First-principles data

r2SCAN+rVV10 predicts that PdTe in R-3m has a volume per atom of 23 Å^3/atom. In the lab, PdTe (P63/mmc) shows a volume of 21.17 Å³/atom (diffraction). r2SCAN+U gives Mg24Ni7CoO32 in Pm-3m a formation enthalpy of -2.6 eV atom⁻¹.